First-principles data

With PET-OMat-S (machine-learned potential), we obtain for Sn2Cu3Co3 [No. 47] a ΔEf of 0.1 eV/atom.

Calculations on IrAg2I6 [No. 148] with rVV10 yield a ΔEf of -0.5 eV/atom.

With PET-OMAD-S (machine-learned potential), we obtain for CdAuLaCa [No. 216] (with the lattice vectors of CaLaAuZn) a bulk modulus B0 of 71 GPa.

With GW (G₀W₀@r²SCAN), we obtain for AlKSe2 [No. 122] (P = 2 GPa) a theoretical Eg^dir of 4.537 eV.

With SCAN, we obtain for VInAgF6 [No. 216] (remark: doubtful: it includes the strain energy of another functional's geometry) a ΔEf of -2.4 eV/atom.

With LDA, we obtain for Al3P2As [No. 12] (ordered variant in C2/m) (remark: doubtful: it includes the strain energy of another functional's geometry) a ΔEf of -0.3 eV/atom.

With HSE06+D3(BJ), we obtain for C4H21NO6 [No. 11] a theoretical energy band gap of 6.1 eV.

Calculations on LuLaMgO4 [No. 39] (P = 2 GPa) with SevenNet-l3i5+D3(BJ) (machine-learned potential) yield a cell volume per atom of 13 A^3/atom.

With r²SCAN+D3(BJ), we obtain for ordered Hf0.5Zr0.5Se0.5S2.5 [No. 6] a cell volume per atom of 21 A^3/atom.

With PBEsol, we obtain for PtMoTiSi3 [No. 38] a density of states N(E) averaged over approximately EF ± 0.2 eV of 0.577 states/eV per atom.

With AM05, we obtain for LuLiO2 [No. 141] (+1.5% (110) biaxial strain) an electron band mass of 0.42 m0.

With HSE06, we obtain for BiTi2Hf2Sb [No. 107] (remark: doubtful: it includes the strain energy of another functional's geometry) a ΔEf of -0.4 eV/atom.

Calculations on HgNa2SiSe3Te [No. 8] with PET-MAD-S 1.6 (machine-learned potential) yield a softest optical mode frequency at q = 0 (negative if unstable) of 35.11 cm⁻¹.

Calculations on VGe2 [No. 180] (+3.6% (11-20) biaxial strain) with MACE-MPA-0 (machine-learned potential) yield a strain energy of 35.70 meV/atom and a direction-averaged in-plane stress σip (positive for tension) of 9.704 GPa.

Calculations on Cr2NiCu [P4/mmm] with PBEsol yield a cell parameter a of 3.418 Å, a length of lattice vector c of 3.815 Å, a density ρ of 8.428 g/cc and a mean nearest-neighbor separation of 2.417 Å.

With r2SCAN, we obtain for Lu3InO6 [R-3] an electron band mass of 0.39 m0.

With HISS, we obtain for CrHf4C2N3 [No. 107] (remark: not the ground state) a net spin moment of 0.2 μB per atom.

With SevenNet-0+D3(BJ) (machine-learned potential), we obtain for C4I2F6Te [C2/c] (remark: without LO-TO splitting) a highest-frequency Γ mode without LO–TO splitting of 1676 cm⁻¹.

With HSE06, we obtain for Cu2ZnGeS2Te2 [C2] a theoretical Eg^dir of 1.039 eV.

Calculations on LuCoF5 [C2/c] with r2SCAN yield a cell volume per atom of 14 A^3/atom.

With rVV10, we obtain for POF [No. 4] (ε_[001] = +3.6%, uniaxial) an electron band mass of 1.68 m0.

Calculations on ordered Ti0.5Hf0.5N [No. 166] (P = 6 GPa) with PBEsol yield a density of states N(E) averaged over approximately EF ± 0.2 eV of 0.377 states/eV per atom and an avg. Fermi velocity vF of 6.840 10⁵ m/s.

Calculations on Tl5Hf4Sc [No. 123] with PBEsol (remark: doubtful) yield a density of states N(E) averaged over approximately EF ± 0.2 eV of 0.751 states/eV per atom.

Calculations on AgBaPO4 [No. 82] with BLYP (remark: doubtful: it includes the strain energy of another functional's geometry) yield a ΔEf of -2.2 eV/atom.

Calculations on CoRh2As [No. 139] with r2SCAN yield a softest optical mode frequency at q = 0 (negative if unstable) of 48.68 cm⁻¹.

Calculations on Mn2ScB6 [No. 71] (FM spin arrangement) with r2SCAN yield a cell volume per atom of 9 A^3/atom.

With HSE06+D3, we obtain for nitronium nitrate (N2O5) (P = 0.5 GPa) a cell volume per atom of 12 A^3/atom. When N2O5 (P63/mmc) at ambient pressure is measured, the volume is 11.89 Å³/atom (diffraction).

Calculations on In2Au4Ca [No. 139] (-2% (100) biaxial strain) with PBEsol yield a cell volume per atom of 20 A^3/atom.

With r2SCAN, we obtain for Ir5Ge [No. 12] a density of states N(E) averaged over approximately EF ± 0.2 eV of 0.801 states/eV per atom.

With PBEsol, we obtain for Pt3Rh [No. 221] a density of states N(E) averaged over approximately EF ± 0.2 eV of 1.765 states/eV per atom and an avg. Fermi velocity vF of 3.561 10⁵ m/s.

Calculations on InAg3P2O8 [No. 12] (+1.5% (001) biaxial strain) with LDA yield a hole eff. mass (directional harmonic avg.) of 2.333 m0.

With SevenNet-l3i5 (machine-learned potential), we obtain for Sn3Co12Cr [No. 123] a cell volume per atom of 13 A^3/atom.